Calculated properties

Task: estimate the PET-MAD-S 1.6 (machine-learned potential) result for NbP (niobium monophosphide) [F-43m, No. 216].
Answer: volume per atom 22 Å³/atom

Q: What does optB88-vdW give for delafossite copper(I) aluminate [R-3m, No. 166]?
A: The volume per atom is 10 Å³/atom.
As measured, it has a volume of 10.04 Å³/atom (diffraction).

Q: What does PBEsol give for ordered Sn1.5Si1.5P4 [P-6, No. 174] (under an applied pressure of 1.5 GPa)?
A: The volume per atom is 24 Å³/atom.

Q: What does LDA give for BiRuO3 [R3c, No. 161] ((0001) plane strained biaxially by +0.8%)?
A: The volume per atom is 12 Å³/atom.

Task: estimate the PBE result for WVO4 [P21/c, No. 14] (NM calculation).
Answer: volume per atom 11 Å³/atom

Task: estimate the PET-OMat-S+D3(BJ) (machine-learned potential) result for Sr3AsBi [Pm-3m] (at 4.5 GPa).
Answer: volume per atom 35 Å³/atom

Q: What does PBE give for Ni2AuSn [P42/mmc, No. 131]?
A: The volume per atom is 15 Å³/atom.

Q: What does CHGNet 0.3.0 (machine-learned potential) give for Li3Ag3Sn2 [R3m, No. 160] (ε_[1-100] = +1%, uniaxial)?
A: The volume per atom is 18 Å³/atom.

Q: What does PBE+D3(BJ) give for Hf2ZrSe6 [P-3m1] (-1.2% biaxial strain in the (0001) plane)?
A: The volume per atom is 24 Å³/atom.

Q: What does PET-OMAD-S (machine-learned potential) give for NiTi3 [R-3m, No. 166]?
A: The volume per atom is 15 Å³/atom.

Task: estimate the LDA result for ordered Si0.5Ge0.2Sn0.3 [R3m, No. 160] (under an applied pressure of 1.5 GPa).
Answer: volume per atom 23 Å³/atom

Task: estimate the rev-vdW-DF2 result for GeScSbSe4 [I-4m2].
Answer: volume per atom 26 Å³/atom